Simulation summary

Compound; Space group; System; Theory; Remark; Result; experiment
Co₂Ni₃Al₂ intermetallic; C2/m; (1 1 0) facet, 9.8 Å film; r²SCAN; doubtful; work function 4.38 eV; -
Ag2SbF8; C2/m; -; r2SCAN+D3(BJ); -; density of states within about 0.4 eV of the Fermi level 0.234 states/eV per atom; -
RaTe (radium telluride); -; slab model of the (110) surface, about 13 Å thick; TASK; -; ionization potential 3.75 eV; -
ordered HfS₁.₂Se₀.₈; C2/m; -; HSE06+D3(BJ); -; "computed widest gap near the Fermi level 1.524 eV; computed gap between filled and empty levels 1.524 eV"; HfS1.2Se0.8 (alloy, CdI2-type layered hexagonal, P-3m1): band gap = 1.66 eV (300 K, optical absorption)